Simulation summary

Cs2ZnF5 [P4/mmm] / DFT (LDA) (remark: without LO-TO splitting) / highest optical phonon frequency at Γ 464 cm⁻¹
WNbRuNi [Pmmm, orthorhombic] / hybrid DFT (HSE06) (remark: without LO-TO splitting) / highest optical phonon frequency at Γ 254 cm⁻¹
ordered GaP0.8Sb0.2 [Cm, monoclinic] / DFT (r2SCAN) (remark: without LO-TO splitting) / highest optical phonon frequency at Γ 378 cm⁻¹
Be2Cd3STe4 [R3m, rhombohedral] / DFT (r2SCAN) (remark: without LO-TO splitting) / highest optical phonon frequency at Γ 513 cm⁻¹
YAuAgAl [F-43m] / PET-OMat-S (machine-learned potential) (remark: without LO-TO splitting) / highest optical phonon frequency at Γ 189 cm⁻¹
AlSe (aluminium monoselenide) [C2/m, monoclinic] / r2SCAN+D3(BJ) (remark: without LO-TO splitting) / highest optical phonon frequency at Γ 472 cm⁻¹
Cd3Cu3S2Se4 [P-3m1, trigonal] / PET-OMat-S (machine-learned potential) (remark: without LO-TO splitting) / highest optical phonon frequency at Γ 261 cm⁻¹
ordered Mg0.25Zn0.75Se0.5Te0.5 [Pm, monoclinic] / DFT (PBEsol) (remark: without LO-TO splitting) / highest optical phonon frequency at Γ 281 cm⁻¹
LuRuSn [P4/nmm] / DFT (PBEsol) (remark: without LO-TO splitting) / highest optical phonon frequency at Γ 224 cm⁻¹
Mo2RhS2Se4 [P3m1, trigonal] / r2SCAN+rVV10 (remark: without LO-TO splitting) / highest optical phonon frequency at Γ 353 cm⁻¹
Li2Ga [Cmcm], +1% uniaxial strain along [010] / DFT (PBEsol) (remark: without LO-TO splitting) / highest optical phonon frequency at Γ 420 cm⁻¹
ordered Zr0.5Ti0.5GeO4 [Immm, orthorhombic], pressurized to 10 GPa / rigid-ion Morse (force field) (remark: without LO-TO splitting) / highest optical phonon frequency at Γ 1064 cm⁻¹
Zn2LaS3 [P-3m1, trigonal] / PET-OMat-S (machine-learned potential) (remark: doubtful: it relaxed to a cell whose proportions differ from the given one's by over 8%; without LO-TO splitting) / highest optical phonon frequency at Γ 238 cm⁻¹
Ti3Se [Cmcm, orthorhombic] / hybrid DFT (HSE06) (remark: without LO-TO splitting) / highest optical phonon frequency at Γ 320 cm⁻¹
MgV2I6 [C2/m, monoclinic] / PET-OMat-S+D3(BJ) (machine-learned potential) (remark: without LO-TO splitting) / highest optical phonon frequency at Γ 248 cm⁻¹
POFCl2 [P21/c, monoclinic], pressurized to 4 GPa / MACE-MPA-0+D3(BJ) (machine-learned potential) (remark: without LO-TO splitting) / highest optical phonon frequency at Γ 1262 cm⁻¹
AgBiF4 [I41/amd, tetragonal], +2.4% isotropic strain within the (001) plane / PET-MAD-S 1.6 (machine-learned potential) (remark: without LO-TO splitting) / highest optical phonon frequency at Γ 418 cm⁻¹
LaAgTe [P4/nmm, tetragonal], ε = +1.5% along [100], all other strain components zero / DFT (PBEsol) (remark: without LO-TO splitting) / highest optical phonon frequency at Γ 142 cm⁻¹
P2Se3 (diphosphorus triselenide) [P-3m1, trigonal] / DFT (LDA) (remark: without LO-TO splitting) / highest optical phonon frequency at Γ 372 cm⁻¹
Ca2Cu2In [Immm] / PET-MAD-S 1.6 (machine-learned potential) (remark: without LO-TO splitting) / highest optical phonon frequency at Γ 191 cm⁻¹
karelianite (vanadium trioxide) / DFT (r2SCAN) (remark: without LO-TO splitting) / highest optical phonon frequency at Γ 570 cm⁻¹
AcSCl [F-43m, cubic], +0.5% isotropic strain within the (111) plane / BEEF-vdW (remark: without LO-TO splitting) / highest optical phonon frequency at Γ 213 cm⁻¹
Sr3Zn2P4 [C2/m, monoclinic] / DFT (r2SCAN) (remark: without LO-TO splitting) / highest optical phonon frequency at Γ 418 cm⁻¹
LaPdSi [P-6m2, hexagonal], +2.4% axial strain in the [1-100] direction / DFT (r2SCAN) (remark: without LO-TO splitting) / highest optical phonon frequency at Γ 293 cm⁻¹
ScZrTi2As2 [I4mm, tetragonal], using the ScZrTi2Sb2 cell parameters / hybrid DFT (HSE06) (remark: without LO-TO splitting) / highest optical phonon frequency at Γ 272 cm⁻¹
Co2SnGe2 [P-3m1, trigonal] / SevenNet-l3i5 (machine-learned potential) (remark: without LO-TO splitting) / highest optical phonon frequency at Γ 261 cm⁻¹
wurtzite aluminium antimonide, -2.25% isotropic strain within the (0001) plane / DFT (r2SCAN) (remark: without LO-TO splitting) / highest optical phonon frequency at Γ 333 cm⁻¹; vs measured: unstrained AlSb (F-43m): highest zone-centre phonon 319 cm⁻¹ (infrared reststrahlen reflectivity)
MoCl6 [P-31m], at 2 GPa / HSE06+D3 (remark: without LO-TO splitting) / highest optical phonon frequency at Γ 411 cm⁻¹
Ga2InB2P5 [Cm, monoclinic] / DFT (PBEsol) (remark: without LO-TO splitting) / highest optical phonon frequency at Γ 669 cm⁻¹
Cu2GaBS4 [I-4, tetragonal] / DFT (r2SCAN) (remark: without LO-TO splitting) / highest optical phonon frequency at Γ 599 cm⁻¹
VB2 (vanadium diboride) [R-3m, rhombohedral], +1.6% axial strain in the [0001] direction / DFT (PBEsol) (remark: without LO-TO splitting) / highest optical phonon frequency at Γ 1014 cm⁻¹
AlAg2 [I4/mmm, tetragonal] / hybrid DFT (HSE06) (remark: without LO-TO splitting) / highest optical phonon frequency at Γ 205 cm⁻¹